* Ba$_{2}$TiSnO$_{6}$ in Pmm2, no. 25: HSE06 calculated smallest direct gap 3.592 eV
* BaTiV$_{2}$O$_{8}$ in I$\bar{4}$m2, no. 119: HSE06 calculated smallest direct gap 2.949 eV
* Sr$_{3}$HfTiO$_{7}$ in I4mm, no. 107, +1.2% (001) biaxial strain: LDA+U calculated smallest direct gap 2.413 eV
* InGa$_{2}$BP$_{4}$ in P3m1, no. 156: r2SCAN calculated smallest direct gap 0.354 eV
* tetragonal K$_{2}$SnCl$_{6}$, uniaxial [001] strain of +3%: PBE0@PBE calculated smallest direct gap 4.934 eV
* α-PbO2-type SnO$_{2}$: PBE calculated smallest direct gap 1.595 eV; vs measured: SnO2 (Pbcn): band gap = 3.74 eV (film, optical transmission)
* zinc-blende SnC: RPBE (remark: doubtful: the pseudopotential, basis or grid may have caused an error) calculated smallest direct gap 1.810 eV
* MoWSe$_{4}$, nanosheet: LDA (remark: doubtful: the gap is so narrow that the bands may be crossed or inverted) calculated smallest direct gap 0.080 eV
* Mg3CTe in Pm-3m, -1.6% biaxial strain in the (001) plane: PBE0@PBE calculated smallest direct gap 1.889 eV
* In$_{4}$GaYN$_{6}$ in Cm, no. 8: GW (G0W0 from PBE) calculated smallest direct gap 1.098 eV
* SnGe$_{5}$N$_{8}$ in R$\bar{3}$m, no. 166, -2.4% biaxial strain parallel to (11$\bar{2}$0), zero out-of-plane strain: r²SCAN+rVV10 calculated smallest direct gap 2.168 eV
* YBiIn$_{2}$O$_{6}$ in P$\bar{3}$m1, no. 164, +3% (0001) biaxial strain: HSE06@PBE calculated smallest direct gap 3.760 eV
* cubic double perovskite Sr$_{2}$AlSbO$_{6}$, [110] axis strained by +2.25%, remaining dimensions unchanged: PBE calculated smallest direct gap 1.579 eV
* Cu$_{2}$InScO$_{4}$ in P$\bar{3}$m1, no. 164: GW (G0W0 from PBEsol) calculated smallest direct gap 1.996 eV
* AlBN$_{2}$ in P3m1, no. 156: HSE06@PBE calculated smallest direct gap 3.003 eV
* GeSi$_{2}$O$_{6}$ in C222, no. 21, -1.6% (001) biaxial strain: HSE06@PBE calculated smallest direct gap 6.619 eV
* LaScSi$_{2}$O$_{7}$ in C2, no. 5, +2.4% (010) biaxial strain: HSE06 calculated smallest direct gap 6.673 eV
* WMoS$_{4}$ in P$\bar{6}$m2, no. 187, [1$\bar{1}$00] axis strained by +2%, remaining dimensions unchanged: LDA calculated smallest direct gap 1.440 eV; vs measured: unstrained WMoS4 (alloy, P63/mmc): smallest direct gap = 1.92 eV (80 K, reflectance)
* pyrite-type PtP$_{2}$ in Pa$\bar{3}$, no. 205, +3% (001) biaxial strain: HSE06@PBE calculated smallest direct gap 2.068 eV
* Al2O3 in R3m, +1.2% uniaxial strain along [0001]: HSE06@PBE calculated smallest direct gap 5.971 eV; vs measured: unstrained Al2O3 (α (sapphire), R-3c): band gap = 8.8 eV
* pyrochlore Bi$_{2}$Sn$_{2}$O$_{7}$: PBEsol calculated smallest direct gap 2.932 eV
* Li$_{2}$TaNbO$_{6}$ in C2, no. 5, +2% biaxial strain parallel to (100), zero out-of-plane strain: LDA calculated smallest direct gap 3.777 eV
* CuAlCl$_{2}$Br$_{2}$ in Cm, no. 8, uniaxial [010] strain of -2%: PBE+D3(BJ) calculated smallest direct gap 1.651 eV; vs measured: unstrained CuAlCl2Br2 (alloy, P-42c): optical gap = 4.39 eV (diffuse reflectance onset)
* LaYAl2O6 in Imm2: r2SCAN calculated smallest direct gap 4.716 eV
* HfZrO$_{4}$ in P$\bar{4}$m2, no. 115, +4.5% (001) biaxial strain: HSE06@PBE calculated smallest direct gap 5.443 eV
* BiSbS$_{3}$ in R3m, no. 160: GW (G0W0 from PBEsol) calculated smallest direct gap 0.643 eV
* W$_{2}$Mo$_{2}$Se$_{7}$Te in Cm, no. 8, -0.75% (100) biaxial strain: optB88-vdW calculated smallest direct gap 1.222 eV
* chalcopyrite ZnSiAs$_{2}$ in I$\bar{4}$2d, no. 122, -3% (001) biaxial strain: LDA calculated smallest direct gap 1.178 eV; vs measured: unstrained ZnSiAs2 (I-42d): smallest direct gap = 2.13 eV (300 K, A transition, electroreflectance)
* 4H-SiC in P6$_{3}$mc, no. 186, +4.5% biaxial strain parallel to (0001), zero out-of-plane strain: HSE06@PBE calculated smallest direct gap 4.132 eV; vs measured: unstrained SiC (3C, F-43m): smallest direct gap = 6.0 eV (298 K)
* perovskite CsCdF₃: PBEsol calculated smallest direct gap 4.378 eV
* alpha-CsPbBr$_{3}$, uniaxial [110] strain of +3%: HSE06+D3(BJ) calculated smallest direct gap 2.034 eV
* ScAlO3 in I4/mcm: revPBE calculated smallest direct gap 2.794 eV